Simulation summary

Ga₃AlAs₂Sb₂ in P3m1 by HSE06 => calculated smallest direct gap 0.251 eV
S in Cmme, at 2 GPa by HSE06+D3 => calculated smallest direct gap 1.527 eV
YInS₂ in R3̄m, using the ScInS₂ cell parameters by HSE03 => calculated smallest direct gap 1.751 eV
Ga2Al3N5 in I4/mmm, +1.2% shear strain between [110] and [001] by HSE06 => calculated smallest direct gap 4.247 eV [lab value: Al0.6Ga0.4N (alloy, wurtzite, P63mc): band gap = 4.72 eV (film, 295 K, optical transmission)]
magnesium pyrovanadate (Mg₂V₂O₇) in C2/m by HSE06 => calculated smallest direct gap 4.351 eV
NaCaLuH₆ in P6̄ by r2SCAN => calculated smallest direct gap 4.095 eV
In2Ga2PAs3 in P3m1, +1.2% uniaxial strain along [0001] by CAM-B3LYP => calculated smallest direct gap 2.646 eV, energy relative to the unstrained cell 1.610 meV/atom, uniaxial stress, positive in tension 1.729 GPa
Pb2Cd2S3Se in R-3m, +2.4% shear strain between [1-100] and [0001] by HSE06 => calculated smallest direct gap 1.409 eV, energy relative to the unstrained cell 1.402 meV/atom, shear stress 0.783 GPa
InGa₃Al₂P₆ in Pmm2 by TASK => calculated smallest direct gap 2.280 eV
Cd₃ZnSTe₃ in R3m by PBEsol => calculated smallest direct gap 0.260 eV
LiBa₂CuAs₂ in P6̄m2, using the LiBa₂CuSb₂ cell parameters by HSE06 => calculated smallest direct gap 0.679 eV
Ga₂BP₃ in Cmc2₁, uniaxial strain ε = +0.75% along [010] by r2SCAN => calculated smallest direct gap 1.721 eV
YZnAsO in P4/nmm, on the lattice of YZnPO by PBEsol => calculated smallest direct gap 1.177 eV [lab value: unstrained YZnAsO (P4/nmm): band gap = 1.9 eV (optical)]
NaBaBO₃ in C2/m by r2SCAN => calculated smallest direct gap 4.475 eV
tetragonal lanthanum fluoride selenide by SCAN0 => calculated smallest direct gap 2.968 eV [lab value: band gap = 2.3 eV (powder, diffuse reflectance)]
tetragonal calcium tungstate by DSH => calculated smallest direct gap 7.375 eV